DFT results

tetragonal InBr2 (indium bromide) (I-4)
functional: r²SCAN
ΔHf: -0.89 eV per atom

triclinic Li5Be2N3 (lithium beryllium nitride) (P-1), pair: Be Li
functional: a learned potential
ML-potential energy change for the most favourable interchange of two atoms (ML-relaxed cells, not DFT-relaxed): 0.27 eV
machine-learned potential energy difference, lowest competing ordering minus the given structure, in cells relaxed by that potential and not by DFT (smallest cells, or any size if clearly below that structure): 49 meV/atom

tetragonal CsKZnTe2 (cesium potassium zinc telluride) (I4mm)
functional: r²SCAN
ΔHf: -0.92 eV per atom

tetragonal Cs3CrCl5 (cesium chromium chloride) (I4/mcm)
functional: PBE
calculated band gap Eg: 0.43 eV

tetragonal KAg4F4 (potassium silver fluoride) (I4/m)
functional: r²SCAN
magnetic moment per atom: 0.00 Bohr magnetons per atom

monoclinic Ba3Ni2TaO9 (barium nickel tantalum oxide) (Cm)
functional: r²SCAN+U
density: 6.92 g/cc
signed distance to the hull of all other phases (positive above): 38 meV/atom

orthorhombic CuGeF7 (Imma)
functional: r²SCAN
magnetic moment per atom: 0.00 Bohr magnetons per atom

MgSiO2(OH)2 (Pm)
functional: HSE06+D3
calculated band gap Eg: 7.28 eV

monoclinic NiVS2 (nickel vanadium sulfide) (P2/c)
functional: r²SCAN
ΔHf: -0.88 eV per atom

Na2Ni3RuO8 (P-1)
functional: r²SCAN+U
magnetic moment per atom: 0.00 Bohr magnetons per atom

cubic Rb2Pb2Te3 (rubidium lead telluride) (I213)
functional: r²SCAN
ΔHf: -0.75 eV per atom

monoclinic Ba3CaMg2Ge3 (barium calcium magnesium germanide) (P21/m)
functional: PBE
volume: 30.8 Å³ per atom

triclinic B7PO12 (P1)
functional: PBE
ΔHf: -2.27 eV per atom

cubic antiperovskite Ca3BiN
functional: r²SCAN
volume: 23.3 Å³ per atom
experiment: volume = 23.36 Å³/atom (diffraction)

tetragonal Cs2HgTe2 (cesium mercury telluride) (I4/mmm)
functional: PBE
density: 4.05 g/cc
signed distance to the hull of all other phases (positive above): 9 meV/atom
cohesive energy: 2.09 eV per atom

orthorhombic BeO (beryllium oxide) (Pnnm)
functional: r²SCAN
magnetic moment per atom: 0.00 Bohr magnetons per atom

MnHPO3 (R-3)
functional: PBE+U
ΔHf: -1.97 eV per atom

BaMg(CO3)2 (R-3m)
functional: HSE06
magnetic moment per atom: 0.00 Bohr magnetons per atom

rhombohedral U5N4S (R-3m)
functional: r²SCAN
density: 13.35 g/cc
signed distance to the hull of all other phases (positive above): 39 meV/atom
cohesive energy: 6.47 eV per atom
DOS at EF: 0.67 per eV per atom

tetragonal K3NiF6 (potassium nickel fluoride) (I4/mmm)
functional: r²SCAN+U
volume: 16.0 Å³ per atom

tetragonal BaPd2P2 (barium palladium phosphide) (I4/mmm)
functional: r²SCAN
volume: 19.0 Å³ per atom

monoclinic Na2CuFe3O8 (sodium copper iron oxide) (P2)
functional: r²SCAN
volume: 11.8 Å³ per atom

K2BrCl (Cmc21)
functional: HSEsol
calculated band gap Eg: 5.74 eV

Na3CrF6 (R3)
functional: r²SCAN+U
calculated band gap Eg: 4.20 eV